Computed values

Measurements on Cu2MgO3 (Pmmn) find a = 4, b = 9.35, c = 3.19 Å (diffraction, on the paper's own axes). With PBEsol, we obtain for güggenite (Cu$_2$MgO$_3$) ((001) biaxial strain, ε = +3%) a lattice constant a of 4.142 Å, a lattice constant b of 9.598 Å, a lattice constant c of 3.101 Å, a density of 5.372 g/cm³, a mean distance to the nearest neighbour of 1.931 Å and a shortest distance from O to its first shell of neighbours of 1.884 Å.